SbO₂ (P4₂/mnm); DFT-r2SCAN; volume: 13.6 Å³ per atom; vs experiment: SbO2 (Pna21): volume 12.90 Å³/atom (diffraction)
Hf5NbN6 (C2/m); DFT-r2SCAN; volume: 11.5 Å³ per atom
Ca2ZnAs2 (Cmc21); DFT-r2SCAN; volume: 23.7 Å³ per atom
CrWO₄ (Cmmm); r2SCAN+U; volume: 10.7 Å³ per atom
In₂TeS₄ (I4/m); HSE06+D3; volume: 24.3 Å³ per atom
ScAsO4 (Cmcm); DFT-r2SCAN; volume: 12.8 Å³ per atom
Ca₂AuIn₈ (P4/mmm); DFT-r2SCAN; volume: 25.2 Å³ per atom
Ti2Co2Ir2BeZn (R-3m); DFT-r2SCAN; volume: 12.6 Å³ per atom
SrCa3Mg4Si4 (P-6m2); DFT-r2SCAN; volume: 24.6 Å³ per atom
ZrNbV₃Mo (R3m); DFT-r2SCAN; volume: 16.2 Å³ per atom
NaAgIn₂Se₄ (R3̄m); DFT-r2SCAN; volume: 23.3 Å³ per atom
SnSb (P6₃/mmc); DFT-r2SCAN; volume: 29.3 Å³ per atom; vs experiment: SnSb (Fm-3m): volume 28.79 Å³/atom (diffraction)